Calculated properties

When hcp Cu (at p = 9 GPa) is calculated with SevenNet-l3i5 (machine-learned potential), the volume is 11.2 Å³ per atom. Experiment gives Cu (Fm-3m) at ambient pressure a volume of 11.50 Å³/atom (diffraction).
When L10 FePt in P4/mmm (+0.5% biaxial strain in the (001) plane) is calculated with SevenNet-0 (machine-learned potential), the energy difference ΔE with respect to the unstrained lattice is 0.503 meV per atom and the avg. in-plane stress (+ = tension) is 1.125 GPa.
When GaAl5PSb4As in Pm, no. 6 (biaxially strained by +0.75% in the (100) plane) is calculated with PET-OMat-S (machine-learned potential), the energy difference ΔE with respect to the unstrained lattice is 1.067 meV per atom and the avg. in-plane stress (+ = tension) is 0.825 GPa.
When NiCu in P-6m2, no. 187 is calculated with DFT (r2SCAN), the enthalpy of formation is 0.05 eV atom⁻¹.
When InN is calculated with r²SCAN+D3(BJ), the G_VRH is 56.56 GPa, the Young's modulus E in the Hill approximation is 149.9 GPa, the elastic constant C11 is 225.7 GPa, the elastic constant C12 is 113.2 GPa, the elastic constant C13 is 93.81 GPa and the elastic constant C33 is 230.9 GPa. Experiment gives InN (P63mc) a C12 of 104 GPa (298 K). Experiment gives InN (P63mc) a C11 of 225 GPa (film, grazing-incidence inelastic x-ray scattering), a C13 of 108 GPa (film, grazing-incidence inelastic x-ray scattering) and a C33 of 265 GPa (film, grazing-incidence inelastic x-ray scattering).
We ran HSE06@PBE on Ga4Al2P5As in Cm, no. 8 (biaxially strained by -2% in the (001) plane) and found that its calculated energy gap is 1.97 eV.
We ran SevenNet-l3i5 (machine-learned potential) on a nanosheet of SnO (in-plane εxx = εyy = -2%) and found that its frequency of the lowest Γ-point optical mode (negative values denote imaginary frequencies) is 95.40 cm⁻¹.
We ran DFT-PBEsol on a sheet of Mo2S3Se (remark: doubtful) and found that its valence band maximum below the vacuum level is 5.59 eV.
When BaBrI in F-43m (on the lattice of BaClI) is calculated with PBE+D3 (remark: without LO-TO splitting), the highest phonon wavenumber at q = 0 (without LO–TO splitting) is 103 cm⁻¹.
We ran DFT (LDA) on Na3Sb in Pmm2, no. 25 (at p = 2 GPa) and found that its volume is 24.6 Å³ per atom. In the lab, Na3Sb (P63/mmc) at ambient pressure shows a volume of 29.48 Å³/atom (diffraction).
When Mn2AsCl in P-6m2, no. 187 is calculated with r²SCAN+rVV10, the largest atomic spin magnetic moment is 4.188 μ_B.
When In2Sc5N7 in I-4m2, no. 119 is calculated with PET-OMat-S (machine-learned potential), the elastic constant C44 is 63.40 GPa, the ν (Hill average) is 0.344, the polycrystalline longitudinal elastic wave velocity vl is 6.638 km/s, the polycrystalline transverse sound velocity is 3.237 km/s and the θD from the mean sound velocity is 438.4 K.
We ran mBJ on Cd4ZnTe5 in R3m, no. 160 and found that its hole conductivity effective mass (directional harmonic mean) is 0.316 m0.
When Mg5ZnSSe5 in Pm, no. 6 is calculated with PET-OMat-S (machine-learned potential), the G_VRH is 17.21 GPa, the Young's modulus E in the Hill approximation is 46.01 GPa, the ν (Hill average) is 0.337, the polycrystalline longitudinal elastic wave velocity vl is 4.605 km/s, the polycrystalline transverse sound velocity is 2.283 km/s and the θD from the mean sound velocity is 258.4 K.
When MgLaScO4 in I4mm, no. 107 (at p = 4 GPa) is calculated with GW (G₀W₀@PBE), the calculated smallest direct gap is 4.562 eV.
When ε-ZrH2 in I4/mmm is calculated with DFT (LDA), the density of states within about 0.2 eV of the Fermi energy is 0.195 states/eV per atom, the average Fermi velocity is 4.611 10⁵ m/s, the G_VRH is 34.39 GPa, the Young's modulus E in the Hill approximation is 95.72 GPa, the elastic constant C11 is 248.3 GPa and the elastic constant C12 is 103.6 GPa.
When Sc5N4P in C2/m, no. 12 (-1.5% strain along the [010] axis, no transverse cell relaxation) is calculated with DFT-PBE, the avg. NN distance rNN is 2.233 Å, the distance from phosphorus to the closest atom in its first coordination shell is 2.534 Å and the first-shell P bond distance (max.) is 2.556 Å.
When Ni2ZnPb in Fm-3m, no. 225 is calculated with PET-OMat-S (machine-learned potential), the G_VRH is 16.11 GPa, the Young's modulus E in the Hill approximation is 46.09 GPa, the elastic constant C11 is 125.6 GPa, the elastic constant C12 is 103.3 GPa, the elastic constant C44 is 20.61 GPa and the ν (Hill average) is 0.431.
When Ni3WO6 in R3, no. 146 is calculated with PET-OMat-S (machine-learned potential), the G_VRH is 76.67 GPa, the Young's modulus E in the Hill approximation is 198.7 GPa, the elastic constant C11 is 275.3 GPa, the elastic constant C12 is 115.8 GPa, the elastic constant C13 is 108.4 GPa and the elastic constant C33 is 246.7 GPa.
When SnGeTe2 in Cm is calculated with HSE06@PBE, the calculated smallest direct gap is 0.740 eV.
When HfZrN2 in P4/mmm, no. 123 is calculated with WC, the density of states within about 0.2 eV of the Fermi energy is 0.301 states/eV per atom and the average Fermi velocity is 10.39 10⁵ m/s.
We ran PET-MAD-S 1.6 (machine-learned potential) on CsGeClI2 in P4/mmm, no. 123 and found that its G_VRH is 12.33 GPa, its Young's modulus E in the Hill approximation is 31.04 GPa, its elastic constant C11 is 46.12 GPa, its elastic constant C12 is 3.85 GPa, its elastic constant C13 is 11.12 GPa and its elastic constant C33 is 49.69 GPa.
When WMoSi4 in C2/m, no. 12 is calculated with RPBE, the calculated energy gap is 0.00 eV.
We ran r²SCAN+D3(BJ)-ATM on MgZnO2 in R3m, no. 160 (biaxially strained by +1.2% in the (0001) plane) and found that its εs is 7.2.